Simulation summary

[PET-MAD-S 1.6+D3(BJ) (machine-learned potential)] trigonal Se in P3221 (remark: doubtful: it relaxed to a cell whose proportions differ from the given one's by over 8%): bulk modulus B = 12 GPa; vs experiment: bulk modulus 14.9 GPa (single crystal, high-pressure single-crystal X-ray diffraction)
[DFT (LDA)] FeZrRbAs2 in I-4m2, AFM, alternating (110) planes: maximum spin magnetic moment on a single atom = 2.314 μ_B
[DFT (LDA)] ordered Hf0.5Ti0.5OsAs in Amm2, +0.5% equibiaxial strain in (100): unit-cell parameter a = 7.612 Å, b lattice parameter = 11.22 Å, unit cell dimension c = 6.462 Å, density = 13.66 g/cc, average nearest-neighbor distance = 2.538 Å, shortest As nearest-neighbour distance = 2.458 Å
[WC] WS2, 2D sheet (remark: without LO-TO splitting): ω_max(Γ) = 436 cm⁻¹
[GW (G0W0@PBE)] ZnAl2ZrN4 in Pm: calculated minimum vertical band gap = 3.618 eV
[DFT-PBEsol] SnSc2SrO6 in R32: mean atomic volume = 12.8 Å3/atom
[PET-MAD-S 1.6 (machine-learned potential)] GaSe, 2D sheet, biaxially strained in plane by +0.8%: minimum optical phonon frequency ω_min at the Γ point (imaginary modes negative) = 53.21 cm⁻¹
[DFT-PBEsol] B20 MnSi, -2.4% strain applied along the [110] axis: density = 6.251 g/cc, average nearest-neighbor distance = 2.252 Å, shortest Si nearest-neighbour distance = 2.237 Å, largest Si–ligand distance in the first coordination shell = 2.777 Å, average lateral strain = 0.540 %; vs experiment: unstrained MnSi (P213): density 5.85 g/cm³ (X-ray)